{"compound": "TiMnCoSn", "space_group": "F-43m", "system": "+3% isotropic strain within the (001) plane", "method": "HSE06", "remark": "doubtful", "calculated band gap [eV]": 0.78}
{"compound": "Fr2AgAsCl6", "space_group": "Fm-3m", "system": "+2.4% isotropic strain within the (001) plane", "method": "MS-B86bl", "calculated band gap [eV]": 1.37}
{"compound": "SnSi5", "space_group": "I-4m2", "system": "uniaxial strain ε = +2.4% along [110]", "method": "r²SCANh", "calculated band gap [eV]": 0.82}
{"compound": "YCrF6", "space_group": "R-3", "system": "-3% isotropic strain within the (0001) plane", "method": "PBE0", "calculated band gap [eV]": 6.62}
{"compound": "silicon carbide", "space_group": "P42/mnm", "method": "GFN1-xTB (tight binding)", "calculated band gap [eV]": 3.01, "lab value": "SiC (6H): band gap = 3.03 eV (indirect; same value listed for 0 K and room temperature)"}
{"compound": "tungsten diselenide", "space_group": "R3m", "system": "at the lattice parameters of WS2", "method": "HSE06", "calculated band gap [eV]": 1.12, "lab value": "unstrained WSe2 (P63/mmc): band gap = 1.23 eV"}
{"compound": "Sn3S2BrCl", "space_group": "Cm", "system": "at the lattice parameters of Pb3S2BrCl", "method": "HSE06", "calculated band gap [eV]": 1.54}
{"compound": "Li2SiS3", "space_group": "Imm2", "method": "PBEsol", "calculated band gap [eV]": 1.54}
{"compound": "SrHfV2O8", "space_group": "C2/m", "method": "HSE12s+SOC", "calculated band gap [eV]": 5.07}
{"compound": "C2SiGe3", "space_group": "Cm", "method": "PBEsol", "calculated band gap [eV]": 0.00}
{"compound": "strontium triarsenide", "space_group": "C2/m", "system": "at the lattice parameters of SrP3", "method": "HSE06", "calculated band gap [eV]": 0.43}
{"compound": "Ru2AgCu3", "space_group": "Amm2", "method": "BEEF-vdW", "calculated band gap [eV]": 0.00}
{"compound": "InAl5P6", "space_group": "R3", "method": "HSE06", "calculated band gap [eV]": 2.59}
{"compound": "InGa2AlO6", "space_group": "P1", "method": "HSE06", "calculated band gap [eV]": 4.16}
{"compound": "Ta6C5", "space_group": "C2/m", "system": "+1% isotropic strain within the (001) plane", "method": "HSE06", "calculated band gap [eV]": 0.00}
{"compound": "In3Al3As2Sb4", "space_group": "P3m1", "method": "r²SCANh", "calculated band gap [eV]": 0.37}
{"compound": "BaSrAg4Ge2Si2", "space_group": "Amm2", "system": "+3% biaxial strain in the (001) plane", "method": "HSE06", "calculated band gap [eV]": 0.00}
{"compound": "MgCd3Te4", "space_group": "I-42m", "method": "HSEsol", "calculated band gap [eV]": 1.95}
{"compound": "β-tellurium trioxide", "system": "(11-20) biaxial strain, ε∥ = -4.5%, ε⊥ = 0", "method": "r²SCAN", "calculated band gap [eV]": 2.59, "lab value": "unstrained TeO3 (R-3c): optical gap = 3.1 eV (at an unstated temperature, by diffuse reflectance)"}
{"compound": "zinc metastannate", "space_group": "R32", "method": "r²SCAN+rVV10", "calculated band gap [eV]": 1.87, "lab value": "ZnSnO3 (R-3): optical gap = 3.7 eV (at an unstated temperature, by optical absorption)"}
{"compound": "Li2MgBr4", "space_group": "Cmmm", "system": "[100], [001] shear strain component = +2.25%", "method": "PBE0", "calculated band gap [eV]": 6.53}
{"compound": "TaNb2Ti2N5", "space_group": "P3m1", "system": "at the lattice parameters of TaNb2V2N5", "method": "PBEsol", "calculated band gap [eV]": 0.00}
{"compound": "PdPt7Si4", "space_group": "I-42m", "method": "HSE12", "calculated band gap [eV]": 0.00}
{"compound": "dicopper tin trisulfide", "space_group": "Imm2", "method": "HSE12", "calculated band gap [eV]": 0.99}